YLuN$_2$ in P-3m1, P = 4 GPa
functional: MS1
median energy of the optical transitions: 3.630 eV

sodium niobate in P4mm
functional: GLLB-SC
calculated smallest direct gap: 4.719 eV
experimental value: NaNbO3 (Pbcm): smallest direct gap 4.45 eV (295 K, spectroscopic ellipsometry)

BaSrNi$_2$Zn$_2$Ge$_4$ in C222
functional: DFT-HSE06
calculated band gap: 0.00 eV

TiNbSi$_4$ in C2/m
functional: DFT-HSE06
calculated band gap: 0.00 eV

phosphorus in Pm-3m
functional: HSE06+D3(BJ)
remark: doubtful
shear modulus (Hill average): 48.16 GPa
Young's modulus (Hill average): 131.2 GPa
Poisson's ratio (Hill average): 0.362
experimental value: P (white, I-43m): shear modulus 1.77 GPa, Young's modulus 4.61 GPa, Poisson's ratio 0.335

NbMo2S3Se3 in P3m1, -0.5% uniaxial strain along [1-100]
functional: HSE06+D3(BJ)
density of states within about 0.2 eV of the Fermi level: 0.201 states/eV per atom

Co5Pt4 in I4/mmm
functional: DFT-PBEsol
volume: 12.6 Å³ per atom

CdAg$_3$ in P6$_3$/mmc, biaxially strained by +0.75% in the (0001) plane
functional: DFT-HSE06
calculated band gap: 0.00 eV

CaSn$_2$S$_3$ in I4/mmm
functional: DFT-HSE06
volume: 24.3 Å³ per atom

NaRhS$_2$ in R3m
functional: DFT-r2SCAN
mean electron effective mass: 0.38 electron masses

PtPdZnGa in P4mm
functional: PET-OMAD-S (machine-learned potential)
formation energy: -0.58 eV per atom

TaNi3 in P21/m
functional: MACE-MPA-0 (machine-learned potential)
formation energy: -0.36 eV per atom

Pb5Se3Te2 in C2/m, at 1.5 GPa
functional: DFT-HSE06
calculated band gap: 0.84 eV

BaLa$_2$O$_4$ in Cmcm, +1.5% uniaxial strain parallel to [100]
functional: DFT-r2SCAN
volume: 18.5 Å³ per atom

CrHfF$_6$ in I4/mmm, ferromagnetic (001) sheets with alternating magnetization
functional: PBEsol+U
remark: doubtful: it includes the strain energy of another functional's geometry
energy relative to the ferromagnetic start: 0.50 meV per Cr atom

Pt$_7$Co in Fm-3m
functional: HISS
remark: doubtful
bulk modulus: 263 GPa